{"formula": "CdZrO3", "sg": "R3c", "case": "-3% uniaxial strain along [1-100]", "xc": "DFT-PBE", "calculated Eg (direct) [eV]": 2.690}
{"formula": "CrVS₄", "sg": "P2/m", "case": "+1% biaxial strain in the (001) plane", "xc": "PBE+D3(BJ)", "calculated energy gap [eV]": 0.0}
{"formula": "rock-salt ZrN", "case": "+3% biaxial strain in the (001) plane, other dimensions held", "xc": "DFT-PBE", "mean nearest-neighbor separation [Å]": 2.298, "shortest bond length from Zr to its first coordination sphere [Å]": 2.298, "distance from Zr to its farthest first-shell neighbor [Å]": 2.367}
{"formula": "VSnSe₄", "sg": "P2/m", "xc": "HSEsol", "maximum local spin moment [μ_B]": 1.583}
{"formula": "InP", "sg": "P6₃mc", "case": "at 10 GPa", "xc": "DFT-PBE", "calculated Eg (direct) [eV]": 1.192, "experiment": "InP (P63mc): band gap = 1.42 eV (nanostructure, 300 K, photoluminescence)"}
{"formula": "MnPtSb", "sg": "F4̄3m", "xc": "DFT (LDA)", "enthalpy of formation [eV per atom]": -0.1}
{"formula": "Sc₃SbSe₃Te₃", "sg": "Pm", "xc": "HSE03", "calculated Eg (direct) [eV]": 1.438}
{"formula": "AuBe", "sg": "P2₁3", "xc": "DFT-r2SCAN", "electronic DOS in a window of about ±0.2 eV centered on the Fermi energy [states/eV per atom]": 0.223}
{"formula": "PdPtNi₂Si₄", "sg": "Pm", "case": "+3% uniaxial strain along [010]", "xc": "PET-OMat-S (machine-learned potential)", "volume per atom [Å³/atom]": 14}
{"formula": "FeCo₂Ni", "sg": "P4/mmm", "case": "-1% biaxial strain in the (100) plane", "xc": "DFT-PBEsol", "magnetization M [μB/atom]": 1.6}
{"formula": "CsCl-type CoSi", "sg": "Pm3̄m", "xc": "CHGNet 0.3.0 (machine-learned potential)", "remark": "doubtful: the cell is unstable against strain in DFT", "bulk modulus B [GPa]": 382, "experiment": "CoSi (P213): bulk modulus = 207 GPa"}
{"formula": "NaZn2", "sg": "P6/mmm", "xc": "DFT-PBEsol", "electronic DOS in a window of about ±0.2 eV centered on the Fermi energy [states/eV per atom]": 0.342}
{"formula": "Ga₂AlAsSb₂", "sg": "Imm2", "xc": "PET-OMat-S (machine-learned potential)", "volume per atom [Å³/atom]": 28}
{"formula": "AuGaSSe", "sg": "I2₁2₁2₁", "xc": "DFT-PBE", "calculated energy gap [eV]": 0.0}
{"formula": "FeCoPtNi", "sg": "Pmmm", "xc": "RPBE", "volume per atom [Å³/atom]": 13}
{"formula": "Zr₃NbN₄", "sg": "I4/mmm", "xc": "optB88-vdW", "electronic DOS in a window of about ±0.4 eV centered on the Fermi energy [states/eV per atom]": 0.402}